compound; space group; system; functional; remark; result; measured
Zn₃Al; P4/mmm; neutral Zn antisite on the Al site (ZnAl), 32-atom cell, Al-rich; BLYP; doubtful: it includes the strain energy of another functional's geometry; E_form -0.21 eV; -
Pd₁₂AuSn₃; P4/mmm; neutral Sn vacancy defect (VSn) (site 1 of 2), 32-atom cell; PBEsol; -; electronic DOS in a window of about ±0.4 eV centered on the Fermi energy 0.867 states/eV per atom; -
Ta₂V₂GeSi; P4mm; Al incorporated on the Ge sublattice (Al_Ge), 1 in 4; r²SCAN; -; "unit-cell edge length a 3.557 Å; c 7.049 Å; average bond length at the dopant site (9 nearest neighbors) 2.620 Å; atomic volume change ΔΩ/Ω0 0.259 %"; -
PdNi4S8; F-43m; (001) surface, 14.2 Å film; r²SCAN; -; surface formation energy 0.42 J/m2; -
rock-salt PbPo; -; (001) facet, 16.4 Å film; PBEsol; -; ionisation energy 4.49 eV; -
SrRh2Ga2; P4/nmm; -; r²SCAN; -; formation enthalpy -0.73 eV/atom; -
γ-InSe; R3m; Pd incorporated on the Se sublattice (PdSe) (site 1 of 2), 25% Pd; DD-r2SCANH; -; "calculated widest band gap in the vicinity of the Fermi level 0.548 eV; calculated energy of the lowest unoccupied state relative to the highest occupied state 0.548 eV"; undoped InSe (R3m): band gap = 1.35 eV (at an unstated temperature, from exciton peaks in transmission)
Rb2CdF4; I4/mmm; (001) surface, 13.8 Å film; sX-LDA; doubtful: it includes the strain energy of another functional's geometry; surface formation energy 0.26 J/m2; -
NbWS₃Te; Pm; neutral Nb vacancy defect (VNb), 36-atom cell, from the pure elements; PET-OMat-S (machine-learned potential); doubtful: it includes the strain energy of another functional's geometry; E_form 5.89 eV; -
Mg2MnGaN4; Pmn21; (010) surface, 11.4 Å film; SCAN; -; net magnetic moment μ 0.25 μ_B/atom; -
Ti₂Br₄ICl; Pm; -; r2SCAN+D3(BJ); -; formation enthalpy -1.61 eV/atom; -
Ca₂HgI₄; R-3m; 2D sheet, 2 layers; rVV10; -; electron affinity χ 3.13 eV; -
Rb₂Cd₅As₄; Cmcm; neutral Cd vacancy defect (VCd) (site 1 of 3), 44-atom cell; PBEsol; -; calculated energy of the lowest unoccupied state relative to the highest occupied state 0.000 eV; -
AgPb₂ClBr₄; C2/m; -; MS1; -; hole eff. mass (directional harmonic avg.) 1.088 m₀; -
CoIr₃Pt₄Si₄; I-42m; -; SOGGA11; -; "electronic DOS in a window of about ±0.4 eV centered on the Fermi energy 0.587 states/eV per atom; ΔE_mix vs. P4/nmm CoPtSi and P4/nmm IrPtSi 0.890 meV atom⁻¹"; -
FeIr5; P4/mmm; Ni substituting for Fe, 1 in 8; r²SCAN; doubtful; "electronic DOS in a window of about ±0.4 eV centered on the Fermi energy 0.843 states/eV per atom; near-EF spin polarization 1.95 %; net spin magnetic moment per cell 4.35 μB; highest spin moment of any atom 3.090 μB"; -